Simulation summary

Formula & Symmetry & System & experiment & Functional & Atomic volume [A^3/atom] \\
\hline
Ti$_3$Pd & Pm$\bar{3}$m, no. 221 & - & - & DFT (PBEsol) & 16 \\
TaGe & F-43m & - & - & DFT (r2SCAN) & 25 \\
SmFe9Cd2 & P4/mbm & - & - & DFT (PBE) & 15 \\
BC$_2$As & Pmm2, no. 25 & under biaxial strain of +2% in the (100) plane & - & PET-MAD-S 1.6 (machine-learned potential) & 9 \\
Hf$_2$NiCu & Amm2, no. 38 & under biaxial strain of +0.5% in the (001) plane & - & SevenNet-0 (machine-learned potential) & 17 \\
cubic perovskite rubidium niobate & - & - & RbNbO3 (P-1): volume 17.27 Å³/atom (diffraction) & DFT-LDA & 13 \\
Pb$_5$Ti$_3$Mn$_2$O$_{15}$ & Pmm2, no. 25 & - & - & PBE+U & 13 \\
silicon carbide (SiC) & P$\bar{6}$m2, no. 187 & - & SiC (24-layer polytype, R3m): volume 10.37 Å³/atom (diffraction) & DFT (PBEsol) & 9 \\
CaHf$_2$O$_5$ & Cmcm, no. 63 & - & - & DFT-LDA & 14 \\
AuAlPt$_2$F$_{12}$ & P$\bar{1}$, no. 2 & - & - & PET-MAD-S 1.6 (machine-learned potential) & 13 \\
aluminum nitride (AlN) & F$\bar{4}$3m, no. 216 & - & AlN (P63mc): volume 10.43 Å³/atom (diffraction) & SevenNet-l3i5+D3(BJ) (machine-learned potential) & 10 \\
Li$_2$TaNbO$_6$ & R$\bar{3}$, no. 148 & under biaxial strain of +1% in the (10$\bar{1}$0) plane & - & MACE-MPA-0 (machine-learned potential) & 11 \\